[DFT-PBEsol] trigonal B6P2AsSb3 (space group P3m1, #156): elastic tensor component C44 = 94.22 GPa, Poisson's ratio from the Hill-averaged bulk and shear moduli = 0.181, empirically estimated Vickers hardness = 15.23 GPa, speed of sound (longitudinal, polycrystalline) = 7.034 km/s, polycrystalline shear wave velocity = 4.389 km/s, elastic-constant Debye temperature T_D = 584.0 K
[DFT-HSE06] Zr2TaSn (space group Cmcm): theoretical electronic band gap = 0.00 eV
[DFT (LDA)] Co2WSi2 (space group Fmmm): electronic DOS in a window of about ±0.4 eV centered on the Fermi energy = 0.718 states/eV per atom
[r2SCAN+D3(BJ)] CrB-type YGe (space group Cmcm, #63): electronic DOS in a window of about ±0.4 eV centered on the Fermi energy = 0.466 states/eV per atom
[DFT-PBEsol] MgGeO3 ilmenite: G_VRH = 99.78 GPa, aggregate Young's modulus Y (VRH) = 252.2 GPa, elastic tensor component C11 = 357.0 GPa, elastic tensor component C12 = 138.1 GPa, elastic tensor component C13 = 84.36 GPa, elastic tensor component C33 = 291.7 GPa
[DFT-HSE06] tetragonal Ga2Ba3O6 (space group I4/mmm, #139): theoretical electronic band gap = 2.42 eV
[DFT-HSE06] orthorhombic GeSi5 (space group Imm2, #44), pressure: 2 GPa: theoretical electronic band gap = 1.09 eV
[DFT-HSE06] trigonal W2CuCoP4 (space group P-3m1, #164): electronic DOS in a window of about ±0.2 eV centered on the Fermi energy = 0.373 states/eV per atom
[DFT-PBEsol] Ba2SrCaO4 (space group P2/m): lowest q = 0 optical phonon frequency ν_opt (minus sign if imaginary) = 57.94 cm⁻¹, ⟨ε_∞⟩ = 4.179, orientationally averaged refractive index in the long-wavelength limit = 2.044
[DFT-r2SCAN] rhombohedral GaY2Lu2N5 (space group R-3m, #166), at the lattice parameters of Lu2In2GaN5: lowest q = 0 optical phonon frequency ν_opt (minus sign if imaginary) = 70.85 cm⁻¹, ⟨ε_∞⟩ = 9.312, orientationally averaged refractive index in the long-wavelength limit = 3.051
[DFT-HSE06] orthorhombic RuTi3 (space group Immm, #71): theoretical electronic band gap = 0.00 eV
[DFT-HSE06] tetragonal ordered Hf0.75Ti0.25C (space group I4/mmm, #139) (remark: doubtful: it includes the strain energy of another functional's geometry): enthalpy of formation = -1.00 eV per atom
[rev-vdW-DF2] tetragonal Al2Pt2La (space group I4/mmm, #139): electronic DOS in a window of about ±0.2 eV centered on the Fermi energy = 0.655 states/eV per atom
[DFT (LDA)] hexagonal V3Ta4 (space group P6/mmm, #191): electronic DOS in a window of about ±0.2 eV centered on the Fermi energy = 1.052 states/eV per atom
[DFT (LDA)] trigonal IrFeSrSe6 (space group P312, #149) (remark: doubtful): enthalpy of formation = -0.51 eV per atom
[PBEsol+D3(BJ)] wurtzite ZnSe (space group P63mc), -1.5% biaxial strain in the (10-10) plane (remark: without LO-TO splitting): maximum zone-center phonon frequency (no LO-TO splitting) = 236 cm⁻¹ [experiment: unstrained ZnSe (zincblende, F-43m): highest zone-centre phonon = 207 cm⁻¹ (Raman scattering)]
[r2SCAN+rVV10] tetragonal AlAgSiSe4 (space group I-4, #82): average volume per atom = 24.2 Å³ per atom
[DFT-r2SCAN] trigonal ordered Mg0.25Zn0.75S (space group P3m1, #156), at the lattice parameters of MgCd3S4: lowest q = 0 optical phonon frequency ν_opt (minus sign if imaginary) = 55.41 cm⁻¹
[DFT (LDA)] tetragonal In3BN2P2 (space group P-4m2, #115): enthalpy of formation = -0.06 eV per atom
[DFT-PBEsol] rhombohedral SrCsF3 (space group R3c, #161), at the lattice parameters of CsBaF3: theoretical electronic band gap = 5.75 eV
[DFT-r2SCAN] chalcopyrite CuAlSe2 (space group I-42d), +1.5% uniaxial strain along [110]: theoretical electronic band gap = 1.46 eV [experiment: unstrained CuAlSe2 (chalcopyrite, I-42d): band gap = 2.65 eV (110 K, direct)]
[DFT-r2SCAN] tetragonal Ag4ScMg3 (space group P4/mmm, #123): e-ph resistivity at 300 K (I ∥ ab) = 11.48 micro-ohm cm, phonon-limited electrical resistivity ρ_c at 300 K = 10.06 micro-ohm cm, λ_e-ph = 0.297, conduction-electron mean free path at 300 K = 10.55 nm
[DFT-r2SCAN] trigonal Sn5Ge4Pb3 (space group P3m1, #156): calculated density = 6.420 g/cm^3, mean NN distance = 2.706 Å, a = 4.489 Å, lattice parameter c = 22.31 Å, average Pb-site bond length (4 nearest neighbors) = 2.804 Å
[DFT-PBEsol] rhombohedral ZnGaIrCa (space group R3m, #160): elastic tensor component C13 = 34.99 GPa, elastic tensor component C33 = 91.13 GPa, elastic tensor component C44 = 18.65 GPa, Drude plasma energy ħω_p averaged over directions = 4.675 eV, ω_p (basal plane) = 5.504 eV, intraband plasma energy for polarisation parallel to the c axis = 2.233 eV